First-principles data

Experimentally, unstrained MgTe (β, wurtzite, P63mc) has a band gap of 3.49 eV (direct). GW (G0W0@PBEsol) gives wurtzite MgTe in P63mc (-3% biaxial strain in the (10-10) plane) a calculated E_gap of 3.5 eV.
rVV10 gives InPd6Au in #123 (remark: doubtful: it includes the strain energy of another functional's geometry) a formation energy per atom of -0.2 eV/atom.
PBEsol gives GaAlNSb in Pmm2 a formation energy per atom of -0.2 eV/atom.
AM05 gives TaW2 in #139 a density of states N(E) averaged over approximately E_F ± 0.2 eV of 0.414 states/eV per atom and a mean Fermi velocity ⟨v_F⟩ of 7.548 10⁵ m/s.
Experiment gives unstrained LaZn (Pm-3m) a volume of 26.37 Å³/atom (diffraction). r2SCAN gives CsCl-type LaZn in Pm-3m (-3% biaxial strain in the (111) plane) an average volume per atom of 25 Å3/atom.
r2SCAN gives PbSi5Ge4C2 in #8 (+1% isotropic strain within the (001) plane) a calculated E_gap of 0.0 eV.
PBE gives Co2Ag2AlAs in #156 ([0001] axis strained uniaxially by +1.5%) a unit-cell edge length a of 4.031 Å, a unit cell dimension c of 6.615 Å, a mass density of 7.767 g/cc, a mean nearest-neighbour distance of 2.440 Å, a shortest Al nearest-neighbour distance of 2.332 Å and a longest center-to-vertex distance in the Al coordination polyhedron of 2.332 Å.
PBE gives Ba3HfZr2O9 in #65 (-0.5% isotropic strain within the (001) plane) an E_strain of 0.914 meV per atom and a mean in-plane stress (negative in compression) of -1.716 GPa.
When CuCr2O4 (I41/amd) is measured, the volume is 10.13 Å³/atom (295 K, diffraction). PBE+U predicts that cubic spinel cupric chromite has an average volume per atom of 11 Å3/atom.
LDA predicts that W2MoN3 in #187 ([1-100] axis strained uniaxially by -3%) has a calculated E_gap of 0.0 eV.
RPBE gives NiIn2 in I4/mmm (remark: doubtful) a mean Fermi velocity ⟨v_F⟩ of 6.903 10⁵ m/s.
r2SCAN predicts that SnGe2SiO8 in #47 has a formation energy per atom of -2.0 eV/atom.
In experiments on PtSi (Pnma), the volume is 14.95 Å³/atom (diffraction). LAK gives PtSi in P213 an average volume per atom of 15 Å3/atom.
PBEsol gives In4Al2NSb5 in #156 a formation energy per atom of 0.0 eV/atom.
GFN1-xTB (tight binding) predicts that SnSi5C6 in #156 ([11-20] axis strained uniaxially by -3%) has an average volume per atom of 11 Å3/atom.
PBE gives wurtzite tin monocarbide (remark: doubtful) a static dielectric constant κ of 14.
HSE06 gives a sheet of AsSbSe3 (remark: doubtful) a CBM depth below vacuum of 4.5 eV.
PET-OMAD-S (machine-learned potential) predicts that InSbS4 in #65 (pressurized to 8 GPa) has an average volume per atom of 21 Å3/atom.
LDA gives RuMo4 in I4/mmm a density of states N(E) averaged over approximately E_F ± 0.2 eV of 0.867 states/eV per atom.
PBE predicts that a sheet of SnSe (+1% biaxial strain in its plane) (remark: doubtful: the k-points may have missed a band edge, or a crossing of bands) has a calculated E_gap of 0.9 eV.
PBE gives Co4GeSi in #187 a formation energy per atom of -0.2 eV/atom.
Stillinger-Weber (force field) gives Hg4ZnS2Te3 in #160 a bulk modulus K of 51 GPa.
CHGNet 0.3.0 (machine-learned potential) gives CaFeOS in #36 (-1.5% isotropic strain within the (001) plane) (remark: doubtful: it relaxed to a cell whose proportions differ from the given one's by over 8%) an E_strain of 1.518 meV per atom and a mean in-plane stress (negative in compression) of -0.925 GPa.
LDA predicts that Hf3Mo3C2N4 in #156 (-0.75% isotropic strain within the (11-20) plane) has a density of states N(E) averaged over approximately E_F ± 0.4 eV of 0.403 states/eV per atom, an E_strain of 2.613 meV per atom and a mean in-plane stress (negative in compression) of -5.134 GPa.
PBE gives GeSiO4 in F-43m (remark: doubtful) a formation energy per atom of -2.1 eV/atom.
PBE gives an ultrathin sheet of vanadium(IV) selenide (VSe2) a workfunction of 5.0 eV.
In experiments on PbZrO3 (Amm2), the volume is 14.36 Å³/atom (diffraction). r2SCAN gives PbZrO3 in Amm2 an average volume per atom of 15 Å3/atom.
GW (G0W0@PBE) gives AgGaSeTe in #9 a calculated lowest direct bandgap of 0.877 eV.
PBE gives In4P2AsSb in #160 an average volume per atom of 30 Å3/atom.
In experiments on unstrained FeCr2S4 (Fd-3m), the volume is 17.83 Å³/atom (diffraction). PET-OMat-S (machine-learned potential) gives spinel FeCr2S4 in Fd-3m (-0.5% biaxial strain in the (001) plane) (remark: not the ground state) an average volume per atom of 18 Å3/atom.
Experiment gives InP (F-43m) a volume of 25.27 Å³/atom (diffraction). PW91 gives zinc-blende indium monophosphide an average volume per atom of 26 Å3/atom.
PBE+D3(BJ) gives HfSSe in #156 a modulus of rigidity (Hill average) of 27.35 GPa, a Hill Young's modulus E_H of 66.24 GPa, an elastic stiffness c11 of 132.3 GPa, an elastic stiffness c12 of 25.56 GPa and an elastic stiffness c13 of 8.65 GPa.